{"formula": "CuSnF₆", "sg": "P-1", "xc": "AM05", "remark": "doubtful", "mean atomic volume [Å3/atom]": 12.7, "lab value": "volume = 13.44 Å³/atom (diffraction)"}
{"formula": "Cd₂Al₂Se₅", "sg": "P-3m1", "xc": "SevenNet-l3i5+D3(BJ) (machine-learned potential)", "incompressibility [GPa]": 40}